DFT results

CaAlSiN3 [P2_1, no. 4], (100) slab, film 4.9 angstroms in thickness by LDA → computed energy gap 2.2 eV; vs observed: bulk CaAlSiN3 (alloy, Cmc21): band gap = 5.0 eV
Ni3Fe [R-3m, no. 166], (11-20) slab, film 3.7 angstroms in thickness by HSE06 → computed energy gap 0.0 eV
Al5P3As2 [C2], (100) surface, 8.8 Å film by HSE06 → electron affinity χ 4.5 eV
ordered Mg0.125Zn0.875O [I-42m, no. 121], neutral Zn vacancy (site 2 of 3), cell size N_atoms = 32 by HSE06 → computed maximum gap around the Fermi energy 1.320 eV, computed HOMO-LUMO gap 0.962 eV, total spin moment per cell 2 μB, maximum spin magnetic moment on a single atom 0.453 μB
Pt3Pd2Zn4 [P-3m1, no. 164] by HISS → density of states N(E) averaged over approximately EF ± 0.2 eV 0.203 states/eV per atom
ordered Ga0.5Al1.5NP [Cm, no. 8], (010) slab, film 5.2 angstroms in thickness by PBEsol → electron affinity χ 4.0 eV
In3BiTe [P21/m], (010) surface, 7.1 Å film by vdW-DF-cx → computed energy gap 0.0 eV
ordered Si0.5Ge0.25Sn0.25 [I2_12_12_1, no. 24], neutral antisite Si on the Ge sublattice, 32-atom simulation cell, with respect to the elemental phases by SCAN+rVV10 (remark: doubtful: it includes the strain energy of another functional's geometry) → defect formation enthalpy ΔHf 0.1 eV
Sc6AlSn [P4/mmm], Sb substituting for Sn, 1 in 4 by r²SCAN → density of states N(E) averaged over approximately EF ± 0.4 eV 1.450 states/eV per atom
ZrPtSi [P-62m, no. 189], (10-10) slab, film 3.8 angstroms in thickness by r²SCAN → E_surf 2.2 J m-2
MoGa3 [P4_2/mnm, no. 136] by HSE06 → computed maximum gap around the Fermi energy 0.528 eV, computed HOMO-LUMO gap 0.528 eV
ScBi3S6 [R-3] by LDA → G_Hill 15.35 GPa, E_Hill 42.51 GPa, elastic stiffness constant C11 81.53 GPa, elastic stiffness constant C12 41.66 GPa
ordered Zr0.5Ti0.5FeIrAl [P-4m2, no. 115], Zn incorporated on the Fe sublattice, 1 out of 8 by HSE06 → computed maximum gap around the Fermi energy 1.507 eV, computed HOMO-LUMO gap 1.507 eV
AlB2-type MgB2 [P6/mmm, no. 191], S incorporated on the B sublattice, 1 out of 48 by PBEsol → density of states N(E) averaged over approximately EF ± 0.4 eV 0.211 states/eV per atom
In4Al3P2As5 [Cm, no. 8], Sn incorporated on the As sublattice (site 1 of 5), 1 out of 15 by LDA (remark: doubtful: it includes the strain energy of another functional's geometry) → substitution energy E_sub 1.8 eV
CaZrV2O8 [I-4m2, no. 119], W incorporated on the vanadium sublattice (site 1 of 2), 1 out of 6 by HSE06 → computed maximum gap around the Fermi energy 3.801 eV, computed HOMO-LUMO gap 0.000 eV